optB86b-vdW predicts that 4Hb-TaS2 [P63/mmc] has a mean atomic volume of 19.0 Å^3/atom. Experimentally, TaS2 (Fmm2) has a volume of 35.06 Å³/atom (diffraction).
r²SCAN gives ScZr4N4 [I4/m] a mean atomic volume of 13.4 Å^3/atom.
vdW-DF3-opt2 gives 1T'-MoTe2 a mean atomic volume of 25.4 Å^3/atom. Measurements on MoTe2 (P63/mmc) find a volume of 24.96 Å³/atom (diffraction).
HSE06+D3 predicts that In2HgS4 [R-3m] has a mean atomic volume of 24.0 Å^3/atom. Experimentally, In2HgS4 (Fd-3m) has a volume of 22.57 Å³/atom (diffraction).
r²SCAN predicts that BaSrAg2O4 [P4/mmm] has a mean atomic volume of 15.8 Å^3/atom.
rev-vdW-DF2 gives Au3Cs [R-3m] a mean atomic volume of 30.9 Å^3/atom.
r²SCAN gives ZnTiO3 [Ima2] a mean atomic volume of 11.1 Å^3/atom.
r²SCAN predicts that Pd7Mn [P-6m2] has a mean atomic volume of 15.0 Å^3/atom.
r²SCAN predicts that beta-MoMgO4 has a mean atomic volume of 13.4 Å^3/atom. As measured, MoMgO4 (C2/m) has a volume of 13.23 Å³/atom (293 K, diffraction).
r2SCAN+rVV10 gives Po5Te4I [I4/mmm] a mean atomic volume of 35.1 Å^3/atom.
r2SCANh predicts that ZnBe4C5N10 [I-4] has a mean atomic volume of 10.0 Å^3/atom.
r2SCAN+rVV10 predicts that RhRu2Ti3SiP2 [Amm2] has a mean atomic volume of 13.8 Å^3/atom.
r²SCAN gives ZnBeS2 [Pna21] a mean atomic volume of 16.8 Å^3/atom.
r²SCAN gives Co2YGe [Pnma] a mean atomic volume of 16.1 Å^3/atom.
r²SCAN predicts that Sr7CaTa6V2O24 [R32] has a mean atomic volume of 12.8 Å^3/atom.
HSE gives Pt2Y2O7 [Pnma] a mean atomic volume of 11.9 Å^3/atom.
r2SCAN+U predicts that Al2Fe2As2O9 [Pbam] has a mean atomic volume of 11.7 Å^3/atom.
r²SCAN gives Al2GaC [R-3m] a mean atomic volume of 14.7 Å^3/atom.
r²SCAN predicts that Nb3BaO8 [Amm2] has a mean atomic volume of 13.8 Å^3/atom.
optB86b-vdW predicts that Ba8CuZnGa2N8 [C2/m] has a mean atomic volume of 22.0 Å^3/atom.
r²SCAN predicts that Ti2Mg6ScLiC [P3m1] has a mean atomic volume of 19.8 Å^3/atom.
r²SCAN gives Ru2Tc2C [P63/mmc] a mean atomic volume of 12.2 Å^3/atom.
r2SCAN+rVV10 gives Cs3SbF6 [R3] a mean atomic volume of 22.8 Å^3/atom.
r²SCAN predicts that TiAl2O5 [P-1] has a mean atomic volume of 10.1 Å^3/atom.